DFT results

MgAuGa [F-43m]
functional: optB88-vdW
volume per atom: 20.4 Å³ per atom
observed: MgAuGa (P-62m): volume 17.62 Å³/atom (296 K, diffraction)

monoclinic Cu<sub>2</sub>SiS<sub>3</sub>
functional: r²SCAN+rVV10
calculated smallest direct gap: 1.651 eV
observed: band gap 2.56 eV (powder)

Ba<sub>4</sub>N<sub>2</sub>HCl [R-3m]
functional: MACE-MPA-0 (machine-learned potential)
frequency of the lowest Γ-point optical mode (negative values denote imaginary frequencies): 28.32 1/cm

HfSnO<sub>4</sub> [I4<sub>1</sub>/amd]
functional: DFT-LDA
one-third of the trace of the high-frequency dielectric tensor: 4.805
direction-averaged n(0): 2.192
n<sub>e</sub> − n<sub>o</sub>: 0.196

Cd<sub>2</sub>Ge [Fm-3m]
functional: PET-MAD-S 1.6 (machine-learned potential)
bulk modulus B<sub>0</sub>: 53 GPa

Cu2ScLaO2Te2 [P4mm, tetragonal], on the lattice of YScCu2O2Te2
functional: DFT (PBEsol)
calculated smallest direct gap: 0.904 eV

hexagonal zinc telluride [P6<sub>3</sub>mc], ε = +4.5% along [0001], all other strain components zero
functional: DD-RSH-CAM
calculated smallest direct gap: 2.057 eV
observed: ZnTe (P63mc): band gap 2.3 eV (nanostructure, micro-photoluminescence of single nanowires at room temperature)

MoCo<sub>3</sub> [Pm-3m]
functional: DFT (PBEsol)
E<sub>form</sub>: -0.05 eV per atom
observed: MoCo3 (P63/mmc): formation enthalpy -21.2 kJ/mol (298 K, solid-electrolyte emf data)

SnGeSi<sub>2</sub>O<sub>8</sub> [C2/m]
functional: r2SCAN meta-GGA
remark: without LO-TO splitting
highest Γ-point phonon frequency: 879 1/cm

Ta<sub>3</sub>Nb<sub>4</sub> [I4/mmm], +1.5% (110) biaxial strain, out-of-plane dimension fixed
functional: r2SCAN meta-GGA
mean nearest-neighbour (NN) spacing: 2.873 Å
shortest Nb nearest-neighbour distance: 2.867 Å
d<sub>max</sub> from Nb to its first coordination shell: 2.910 Å

Ga<sub>2</sub>Al<sub>2</sub>P<sub>3</sub>Sb [Cmm2]
functional: r2SCAN meta-GGA
E<sub>form</sub>: -0.47 eV per atom

GeC (germanium carbide) [P-6m2], -3% (0001) biaxial strain, out-of-plane dimension fixed
functional: DFT (PBEsol)
frequency of the lowest Γ-point optical mode (negative values denote imaginary frequencies): 96.02 1/cm

ordered Mg<sub>0.5</sub>Zn<sub>0.5</sub>La [P4/mmm]
functional: vdW-DF2
density of states N(E) averaged over approximately E<sub>F</sub> ± 0.2 eV: 1.201 states/eV per atom
mean magnitude of the group velocity on the Fermi surface: 2.703 10⁵ m/s
Voigt–Reuss–Hill shear modulus: 20.08 GPa
Young's modulus (Voigt–Reuss–Hill average): 50.93 GPa
elastic constant C<sub>11</sub>: 53.03 GPa
elastic constant C<sub>12</sub>: 29.56 GPa

B<sub>4</sub>N<sub>2</sub>PAs [R3m], uniaxial strain ∥ [11-20]: +1.6%
functional: r2SCAN meta-GGA
remark: without LO-TO splitting
highest Γ-point phonon frequency: 1091 1/cm

cubic zirconium trialuminide
functional: HSE06 hybrid DFT
remark: without LO-TO splitting
highest Γ-point phonon frequency: 330 1/cm

SrIn<sub>2</sub>P<sub>2</sub> [R-3m]
functional: DFT (PBEsol)
elastic constant C<sub>33</sub>: 103.5 GPa
elastic constant C<sub>44</sub>: 33.13 GPa
isotropic Poisson ratio (VRH): 0.240
longitudinal wave velocity of the polycrystalline aggregate: 4.594 km s⁻¹
transverse sound velocity v<sub>t</sub> of the polycrystalline aggregate: 2.687 km s⁻¹
Debye temperature derived from elastic moduli: 300.7 K